Computed values

1. ordered Ge0.5Si0.5O2 in C2221, orthorhombic: PBEsol E_f -2.28 eV atom⁻¹
2. Ge2SSe in R3m: MACE-MPA-0 (machine-learned potential) shear modulus (VRH average) 17.68 GPa, VRH Young's modulus 46.03 GPa, Hill-averaged Poisson ratio 0.302, speed of sound (longitudinal, polycrystalline) 3.615 km s⁻¹, aggregate shear-wave velocity V_S 1.925 km s⁻¹, Debye temperature Θ_D from the average sound velocity 227.5 K
3. N2SrV in P4/nmm, tetragonal, 20 GPa: optB88-vdW N(E) within ~0.2 eV of E_F 0.660 states/eV per atom
4. Co2FePt in Cm, monoclinic: EAM (force field) (remark: without LO-TO splitting) top zone-centre optical mode 288 cm-1
5. As2Ga3P in I-4m2, tetragonal: SevenNet-l3i5 (machine-learned potential) volume per atom 22.6 Å3/atom
6. Fe2PtRu in P4/mmm, tetragonal: AM05 (remark: doubtful: it includes the strain energy of another functional's geometry) E_f 0.00 eV atom⁻¹
7. ordered In0.25Ga0.75Se in P3m1, trigonal: PET-OMat-S+D3(BJ) (machine-learned potential) elastic stiffness c44 9.93 GPa, Hill-averaged Poisson ratio 0.251
8. C2SiW in P3m1, trigonal: PET-OMat-S (machine-learned potential) volume per atom 11.7 Å3/atom
9. BrIn in Cmcm, orthorhombic, +2% [100] uniaxial strain, lateral dimensions fixed: rev-vdW-DF2 calculated minimum direct band gap 1.294 eV [measured: unstrained BrIn (Cmcm): smallest direct gap 2.33 eV (2 K, polarised reflection)]
10. Ge2SiSn3 in Cm, monoclinic, -3.6% strain applied along the [100] axis: PET-MAD-S 1.6 (machine-learned potential) strain energy per atom 9.699 meV/atom, σ (uniaxial, tension positive) -3.087 GPa
11. FePd in Pm-3m, cubic: EAM (force field) (remark: not the ground state) volume per atom 13.1 Å3/atom
12. GaInO6Sc2 in R3, rhombohedral, -1.5% strain applied along the [1-100] axis: LDA electron effective mass m* 0.43 m_e
13. BSc3Tl in Pm-3m, cubic: PBEsol density 5.862 g cm⁻³, average nearest-neighbor distance 2.506 Å, unit-cell parameter a 4.629 Å, mean distance d_avg of the 12 nearest atoms from the Tl site 3.273 Å [measured: a = 4.52 Å (antiperovskite)]
14. HfSe8Sn2Zr, isolated sheet, in-plane strain: +1.5%, biaxial: revPBE (remark: doubtful) N(E) within ~0.2 eV of E_F 0.184 states/eV per atom
15. MgZnCu in Imma, +1.2% uniaxial strain along [100]: LDA volume per atom 14.1 Å3/atom
16. KOTeTi in Pmm2, orthorhombic, (010) plane strained biaxially by -1%: PBE calculated band-gap energy 0.00 eV
17. GeSeSnTe in R3m, rhombohedral, +2% strain applied along the [0001] axis: PBE (remark: without LO-TO splitting) top zone-centre optical mode 169 cm-1
18. rock-salt ThC in Fm-3m: r2SCAN density 10.51 g cm⁻³, average nearest-neighbor distance 2.681 Å, unit-cell parameter a 5.363 Å, mean distance d_avg of the 6 nearest atoms from the C site 2.681 Å [measured: density 10.646 g/cm³ (B1, X-ray density), a = 5.346 Å (fcc)]
19. C3NNb2Zr2 in R-3m, rhombohedral: PET-MAD-S 1.6 (machine-learned potential) shear modulus (VRH average) 146.4 GPa, VRH Young's modulus 363.8 GPa, elastic stiffness c11 433.8 GPa, elastic stiffness c12 131.6 GPa, elastic stiffness c13 152.0 GPa, elastic stiffness c33 382.8 GPa
20. Cr11MnP6 in Imm2, orthorhombic: PBE highest spin moment of any atom 1.490 μ_B
21. ordered Mg0.2Zn0.8O in I-4m2, tetragonal: PBE volume per atom 12.3 Å3/atom
22. Br4CMg4 in I4/mmm, tetragonal: PBE electron effective mass m* 0.13 m_e
23. BaO6PbZr2 in P4/mmm, tetragonal, +1% biaxial strain in (001), no Poisson relaxation: LAK calculated band-gap energy 3.74 eV
24. hexagonal BaO3Ti in P63/mmc, hexagonal, (0001) plane strained biaxially by -3%: PBE unit-cell parameter a 5.601 Å, lattice constant c 14.30 Å, density 5.977 g cm⁻³, average nearest-neighbor distance 2.133 Å, shortest O–neighbor distance in the first coordination shell 1.947 Å, longest center-to-vertex distance in the O coordination polyhedron 2.003 Å [measured: unstrained BaO3Ti (hexagonal, P63/mmc): a = 5.74, c = 14.05 Å, density 5.8 g/cm³]